Computed values

r2SCAN meta-GGA predicts that BeCd$_{2}$S$_{4}$Zn (R3m) (ε_[11$\bar{2}$0] = +2.4%, uniaxial) has a wavenumber of the lowest-lying optical phonon at the Brillouin zone centre (negative if imaginary) of 32.00 cm⁻¹, an average ε$_{∞}$ of 5.375 and a static refractive index n(0) averaged over directions of 2.318.
r2SCAN meta-GGA gives CdSnZn (P6$_{3}$mc) an E$_{f}$ of 0.12 eV per atom.
optPBE-vdW gives LaSn$_{2}$Y (Amm2) a density of electronic states g(E) within roughly 0.2 eV on either side of the Fermi level of 0.723 states/eV per atom and a mean carrier speed at the Fermi energy of 3.418 10⁵ m/s.
HSE12s predicts that CaClNSr (P6$_{3}$mc) has a theoretical electronic band gap of 3.37 eV.
DFT (PBEsol) predicts that Au$_{4}$PSi (R$\bar{3}$m) has a mean atomic volume of 17.8 Å³/atom.
r²SCAN+D3(BJ) gives BiI$_{2}$O$_{2}$Sc (P4mm) a mean atomic volume of 22.7 Å³/atom.
r²SCAN+rVV10 predicts that Ge$_{2}$PtS$_{6}$ (C2/m) has a mean atomic volume of 19.7 Å³/atom.
PBEsol+D3 gives 4H-tin disulfide a theoretical electronic band gap of 0.94 eV. In experiments on SnS2 (P63mc), the band gap is 2.22 eV (4-layer polytype, optical absorption).
PET-OMat-S (machine-learned potential) gives ordered Al$_{0.5}$Ga$_{0.5}$NbSb (P$\bar{4}$m2) an E$_{f}$ of -0.24 eV per atom.
DFT (PBEsol) predicts that tin selenide (SnSe) (P2$_{1}$/m) (P = 1.5 GPa) has a length of lattice vector a of 5.786 Å, a length of lattice vector b of 4.076 Å, a c of 9.473 Å, a ρ$_{calc}$ of 5.957 g/cm3, an average distance from each atom to its closest neighbor of 2.779 Å and a mean radius of the first coordination shell around the tin site of 2.893 Å. Experimentally, SnSe (Pnma) at ambient pressure has a density of 6.179 g/cm³ (273 K).
DFT (PBEsol) predicts that AlAs$_{6}$Ga$_{5}$ (P31m) has a wavenumber of the lowest-lying optical phonon at the Brillouin zone centre (negative if imaginary) of 55.98 cm⁻¹, a mean phonon thermal conductivity κ$_{ph}$ at a temperature of 300 K of 25.60 W m-1 K-1, a basal-plane (⊥ c) lattice thermal conductivity at T = 300 K of 25.40 W m-1 K-1, a lattice thermal conductivity in the c direction at 300 K of 25.99 W m-1 K-1 and a κ$_{l}$,avg (300 K, no isotope scattering) of 25.91 W m-1 K-1.
HSE06 hybrid DFT predicts that Cu2HgBrCl2I (P1) has a maximum phonon frequency at Γ (simulation cell) of 214.6 cm⁻¹ and a formation energy referenced to the P1 phases of Cu$_{2}$HgBr$_{3}$I and Cu$_{2}$HgCl$_{3}$I of 0.604 meV atom⁻¹.
OFR2 gives ordered Ga$_{0.25}$Al$_{0.75}$P$_{0.75}$Sb$_{0.25}$ (Pmm2) an E$_{f}$ of -0.45 eV per atom.
DFT (PBEsol) gives AsIn$_{3}$PSb (Cm) (remark: without LO-TO splitting) a highest phonon wavenumber at q = 0 (without LO–TO splitting) of 303 cm⁻¹.
HSE06 hybrid DFT gives AlBSb$_{2}$ (Pmn2$_{1}$) a theoretical electronic band gap of 0.47 eV.
r2SCAN meta-GGA predicts that TiZrB2 (Amm2) (on the lattice of TiTaB2) has a theoretical electronic band gap of 0.00 eV.
HSEsol+SOC predicts that AlCu$_{2}$Mo (Cmmm) has a theoretical electronic band gap of 0.00 eV.
PET-OMat-S (machine-learned potential) predicts that ordered AgNiAs$_{0.5}$P$_{0.5}$ (P4mm) has an isotropic shear modulus μ (Hill approximation) of 9.31 GPa, a Hill-averaged Young's modulus of 27.04 GPa, an elastic constant C$_{11}$ of 123.2 GPa, an elastic constant C$_{12}$ of 61.08 GPa, an elastic constant C$_{13}$ of 86.05 GPa and an elastic constant C$_{33}$ of 141.2 GPa.
DFT (PBEsol) predicts that GePb$_{3}$ (I$\bar{4}$2d) has a mean atomic volume of 36.1 Å³/atom.
HSE06 hybrid DFT predicts that N$_{6}$NbTi$_{2}$V$_{3}$ (R3) (remark: doubtful: it includes the strain energy of another functional's geometry) has an E$_{f}$ of -1.22 eV per atom.
PET-OMat-S+D3(BJ) (machine-learned potential) gives ordered Hf$_{0.5}$Zr$_{0.5}$S$_{1.5}$Se$_{0.5}$ (Pm) (ε_[001] = +2%, uniaxial) a mean atomic volume of 22.7 Å³/atom.
r2SCAN meta-GGA predicts that Pt$_{2}$ScZn (I4/mmm) (ε_[100] = -1.5%, uniaxial) has a mean atomic volume of 15.6 Å³/atom.
RPA@PBEsol predicts that CoCuNiSn (Pmmm) (remark: doubtful: it includes the strain energy of another functional's geometry) has a formation energy referenced to the P4/mmm phases of Ni$_{2}$CuSn and Co$_{2}$CuSn of 4.170 meV atom⁻¹.
PET-OMat-S (machine-learned potential) gives Co$_{3}$HfZn$_{2}$ (P4/mmm) (cell parameters taken from VCo$_{3}$Zn$_{2}$) (remark: without LO-TO splitting) a highest phonon wavenumber at q = 0 (without LO–TO splitting) of 279 cm⁻¹.
r2SCAN meta-GGA predicts that Sc3Ru2Zn (P4/mmm) has an electron-phonon resistivity at 300 K of 11.6 micro-ohm cm.
rVV10 gives Nb$_{2}$S$_{8}$WZr (P3m1) an isotropic shear modulus μ (Hill approximation) of 21.90 GPa, a Hill-averaged Young's modulus of 57.54 GPa, an elastic constant C$_{11}$ of 165.4 GPa, an elastic constant C$_{12}$ of 61.18 GPa, an elastic constant C$_{13}$ of 11.62 GPa and an elastic constant C$_{33}$ of 53.76 GPa.
HSE06+D3(BJ) predicts that AsCoO$_{4}$ (C2/m) (-1.2% biaxial strain parallel to (100)) has a theoretical direct gap E$_{g}$,dir of 4.729 eV, a strain-induced change in total energy of 5.349 meV atom⁻¹ and a mean in-plane stress (negative in compression) of -7.245 GPa.
WC predicts that Li2PdSb (F-43m) has a density of electronic states g(E) within roughly 0.2 eV on either side of the Fermi level of 0.315 states/eV per atom and a mean carrier speed at the Fermi energy of 8.012 10⁵ m/s.
DFT (PBEsol) predicts that C$_{2}$GaGeV$_{4}$ (P$\bar{6}$m2) has a bulk elastic modulus of 196 GPa.
DFT (PBEsol) gives Au$_{2}$InPd (I$\bar{4}$m2) an electron-phonon resistivity at 300 K of 9.4 micro-ohm cm.
HISS gives D022-Al$_{3}$Mg a theoretical electronic band gap of 0.00 eV.
DFT (PBEsol) gives Al$_{2}$SSe$_{2}$ (Cc) a m$_{e}$* of 0.22 mₑ.